formula, space group, case, expt., method, remark, result
C7Mo2Si2Ti3, No. 160, -1.5% biaxial strain parallel to (0001), -, HSE12, -, theoretical energy gap 0.00 eV
C6Si4TaTi, No. 156, "(10-10) plane strained biaxially by +2.4%, remaining dimensions unchanged", -, DFT-HSE06, -, theoretical energy gap 0.00 eV
chalcopyrite AgAlSe2, -, uniaxial [100] strain of -1%, unstrained AgAlSe2 (I-42d): band gap = 2.55 eV, DFT-HSE06, -, theoretical energy gap 2.32 eV
BaFS2Y, No. 123, -, -, DFT-PBEsol, -, cell volume per atom 24.1 Å3/atom
NiTi, P21/m, -, -, MEAM (force field), doubtful: it relaxed to a cell whose proportions differ from the given one's by over 8%, lowest optical-branch frequency at the BZ center (negative for an imaginary mode) 194.8 cm⁻¹
L12 MnNi3, -, -0.8% biaxial strain parallel to (001), "unstrained MnNi3 (Cu3Au type, Pm-3m): saturation moment per atom = 1.1 μB (0 K, ordered)", HSE12s, -, total magnetic moment per atom 1.68 Bohr magnetons per atom
Mn3Ni6PdPt2, No. 12, -, -, PBEsol+DMFT, -, maximum PM-phase persistent d-shell moment 3.713 μ_B; largest instantaneous d-electron local moment 3.844 μ_B
BCuSe2, No. 122, lattice fixed to that of CuBS2, -, DFT-HSE06, -, theoretical Eg^dir 1.879 eV
PtS2Se2Sn, No. 12, -, -, HSE06+D3(BJ), -, incompressibility 47 GPa
BeZnS2, P-4m2, -, -, SG4, -, electron effective mass 0.40 m_e
HgSe3Te2Zn4, No. 160, -, -, DFT-r2SCAN, -, cell volume per atom 26.2 Å3/atom
Cu3ScAl2O6, C2/m, -, -, DFT-r2SCAN, -, ΔHf -2.40 eV atom⁻¹
C4HfNb2Ta, No. 47, lattice fixed to that of TiNb2TaC4, -, DFT-r2SCAN, -, DOS within ~0.2 eV of EF 0.323 states/eV per atom
GeMgS3Sn, No. 156, -, -, DFT-PBEsol, without LO-TO splitting, highest Γ-point phonon frequency 284 cm⁻¹
SrCaAsI, R3m, -, -, DFT-r2SCAN, -, electron effective mass 0.44 m_e
Re3S4SeTe, No. 8, -, -, rVV10, -, cell volume per atom 20.1 Å3/atom